DFT results

formula & symmetry & functional & result & measured \\
\hline
orthorhombic VIr$_{5}$ & #65 & r2SCAN & mean atoms-in-molecules (AIM) basin volume for V 8.3 Å^3; mean atoms-in-molecules (AIM) basin volume for Ir 15.1 Å^3 & - \\
CsCl-type TmAu & - & r2SCAN & mean atoms-in-molecules (AIM) basin volume for Tm 15.4 Å^3; mean atoms-in-molecules (AIM) basin volume for Au 28.2 Å^3 & - \\
orthorhombic YCo$_{2}$Al$_{10}$ & #63 & r2SCAN & rigidity modulus 76.6 GPa; tensile modulus 189 GPa; Poisson's ratio ν 0.23; density 4.00 g cm⁻³; bulk modulus of elasticity 117 GPa; universal anisotropy factor A$_{U}$ 0.02 & - \\
X2-Y$_{2}$SiO$_{5}$ & - & r2SCAN & rigidity modulus 62.7 GPa; tensile modulus 155 GPa; Poisson's ratio ν 0.24; density 4.43 g cm⁻³; bulk modulus of elasticity 96.1 GPa; universal anisotropy factor A$_{U}$ 0.59 & shear modulus 47 GPa (X2, ceramic), Young's modulus 155 GPa (polycrystal, impulse excitation), Poisson's ratio 0.31 (polycrystal, impulse excitation), density 4.49 g/cm³ (I2/a setting), bulk modulus 108 GPa (X2, ceramic) \\